First-principles data

When AgMnSnS4 in Imma (at 600 K) is calculated with r²SCAN, the a-axis phonon thermal conductivity κph is 1.2 W m-1 K-1, the κL along b is 1.4 W m-1 K-1 and the lattice thermal conductivity κl in the c direction is 0.98 W m-1 K-1.
When TaO(PO4) in P4/n (at 600 K) is calculated with r²SCAN, the lattice thermal conductivity is 5.5 W m-1 K-1, the κL (isotopically pure) is 5.5 W m-1 K-1, the lattice thermal conductivity at a grain size of 100 nm is 4.4 W m-1 K-1, the lattice heat diffusivity is 1.8 mm²/s, the heat capacity at constant volume (Cv) is 3.02 MJ/(m³ K) and the heat-capacity-weighted anharmonic linewidth-to-frequency ratio in percent is 3.1.
When In2MoSbO8 in Cmmm (at 300 K) is calculated with r2SCAN+U, the a-axis phonon thermal conductivity κph is 25 W m-1 K-1, the κL along b is 15 W m-1 K-1 and the lattice thermal conductivity κl in the c direction is 32 W m-1 K-1.
When CaLa2Te4 in P2/m (at 600 K) is calculated with r2SCAN+rVV10, the lattice thermal conductivity is 1.2 W m-1 K-1, the κL (isotopically pure) is 1.2 W m-1 K-1, the lattice thermal conductivity at a grain size of 100 nm is 0.92 W m-1 K-1, the lattice heat diffusivity is 1.1 mm²/s, the heat capacity at constant volume (Cv) is 1.09 MJ/(m³ K) and the heat-capacity-weighted anharmonic linewidth-to-frequency ratio in percent is 3.3.
When Mg2Ga2Se4S in P-3m1 (at 600 K) is calculated with r2SCAN+rVV10, the a-axis phonon thermal conductivity κph is 3.0 W m-1 K-1 and the κL along b is 3.0 W m-1 K-1.
We ran r2SCAN+rVV10 on Ba3Sc2Bi4 in C2/m (at 300 K) and found that its lattice thermal conductivity is 1.0 W m-1 K-1, its κL (isotopically pure) is 1.1 W m-1 K-1, its lattice thermal conductivity at a grain size of 100 nm is 0.84 W m-1 K-1, its lattice heat diffusivity is 1.0 mm²/s, its heat capacity at constant volume (Cv) is 1.04 MJ/(m³ K) and its heat-capacity-weighted anharmonic linewidth-to-frequency ratio in percent is 1.4.
We ran r2SCAN+rVV10 on FeNbS5 in P2_1/m (at 300 K) (remark: metallic, and in good metals electrons carry most of the heat; the lattice part leaves out scattering by electrons, so may be too high) and found that its a-axis phonon thermal conductivity κph is 2.1 W m-1 K-1, its κL along b is 11 W m-1 K-1 and its lattice thermal conductivity κl in the c direction is 2.0 W m-1 K-1.
We ran r2SCAN+rVV10 on GaAs in P42/mnm (at 600 K) and found that its lattice thermal conductivity is 9.8 W m-1 K-1, its κL (isotopically pure) is 9.8 W m-1 K-1, its lattice thermal conductivity at a grain size of 100 nm is 5.9 W m-1 K-1, its lattice heat diffusivity is 5.7 mm²/s, its heat capacity at constant volume (Cv) is 1.71 MJ/(m³ K) and its heat-capacity-weighted anharmonic linewidth-to-frequency ratio in percent is 1.6.
We ran r2SCAN+rVV10 on VSbSe3 in Pnma (at 600 K) and found that its a-axis phonon thermal conductivity κph is 0.78 W m-1 K-1, its κL along b is 2.7 W m-1 K-1 and its lattice thermal conductivity κl in the c direction is 0.47 W m-1 K-1.
We ran r2SCAN+rVV10 on chalcopyrite LiInSe2 (at 300 K) and found that its lattice thermal conductivity is 6.7 W m-1 K-1, its κL (isotopically pure) is 6.9 W m-1 K-1, its lattice thermal conductivity at a grain size of 100 nm is 3.3 W m-1 K-1, its lattice heat diffusivity is 4.6 mm²/s, its heat capacity at constant volume (Cv) is 1.48 MJ/(m³ K) and its heat-capacity-weighted anharmonic linewidth-to-frequency ratio in percent is 1.1. As measured, LiInSe2 (Pna21) has a thermal conductivity of 4.9 W/(m K) (295 K).
We ran r²SCAN on BaSrAl4O8 in Imm2 (at 300 K) and found that its lattice thermal conductivity is 3.7 W m-1 K-1, its κL (isotopically pure) is 3.7 W m-1 K-1, its lattice thermal conductivity at a grain size of 100 nm is 2.9 W m-1 K-1, its lattice heat diffusivity is 1.8 mm²/s, its heat capacity at constant volume (Cv) is 2.10 MJ/(m³ K) and its heat-capacity-weighted anharmonic linewidth-to-frequency ratio in percent is 1.7.
When BaSbO2Cl in Cmcm (at 300 K) is calculated with r²SCAN, the a-axis phonon thermal conductivity κph is 3.0 W m-1 K-1, the κL along b is 1.8 W m-1 K-1 and the lattice thermal conductivity κl in the c direction is 7.3 W m-1 K-1.